DFT results

formula	space group	system	method	remark	highest zone-center phonon frequency [cm⁻¹]	experiment
Sr6GaAs5	P63/mcm, no. 193	-	PET-OMAD-S (machine-learned potential)	without LO-TO splitting	276	-
magnesium silicon nitride (MgSiN2)	R3m, no. 160	-	DFT-LDA	without LO-TO splitting	1060	MgSiN2 (wurtzite-derived orthorhombic, Pna21): highest zone-centre phonon 1026 cm⁻¹ (powder, Raman)
Ga3P2As	P3m1, no. 156	+2.25% uniaxial strain along [0001], other dimensions held	PET-OMat-S (machine-learned potential)	without LO-TO splitting	339	-
LaHg2	P6/mmm, no. 191	-3% biaxial strain in the (0001) plane, other dimensions held	DFT (PBEsol)	without LO-TO splitting	141	-
Cd4Se3Te	P3m1, no. 156	+1.5% uniaxial strain along [0001]	r2SCAN meta-GGA	without LO-TO splitting	192	-
wurtzite lithium fluoride	P63mc, no. 186	-	DFT (PBEsol)	without LO-TO splitting	532	LiF (Fm-3m): highest zone-centre phonon 305.2 cm⁻¹
NaBeSb	P63/mmc, no. 194	-2.4% biaxial strain in the (0001) plane	SevenNet-0+D3(BJ) (machine-learned potential)	without LO-TO splitting	423	-
Mg2Hg2SeTe3	Pmm2	-	SevenNet-0 (machine-learned potential)	without LO-TO splitting	237	-
t-zirconium(IV) oxide	-	-1.2% biaxial strain in the (001) plane	CHGNet 0.3.0 (machine-learned potential)	without LO-TO splitting	586	unstrained ZrO2 (tetragonal, P42/nmc): highest zone-centre phonon 648 cm⁻¹ (powder, Raman spectroscopy)
tetragonal tungsten silicide	-	-0.8% biaxial strain in the (001) plane	MACE-MPA-0 (machine-learned potential)	without LO-TO splitting	414	WSi2 (I4/mmm): highest zone-centre phonon 450 cm⁻¹ (film, Raman scattering)
1T-PtSe2	P-3m1	+1.2% uniaxial strain along [1-100]	PBE+D3(BJ)	without LO-TO splitting	215	-
MgRh2Al	Fm-3m, no. 225	-	DFT (PBEsol)	without LO-TO splitting	347	-
ZnIn2SiO6	R-3, no. 148	-	SevenNet-l3i5 (machine-learned potential)	without LO-TO splitting	696	-
tetragonal LaC2	I4/mmm	+1.6% uniaxial strain along [001]	MACE-MPA-0 (machine-learned potential)	without LO-TO splitting	1646	-
MoS2	-	sheet, +1% uniaxial strain along a shortest lattice vector	MACE-MPA-0 (machine-learned potential)	without LO-TO splitting	445	-
Al4PAs2Sb	Pmm2, no. 25	on the lattice of Ga4PAs2Sb	PET-OMat-S (machine-learned potential)	without LO-TO splitting	402	-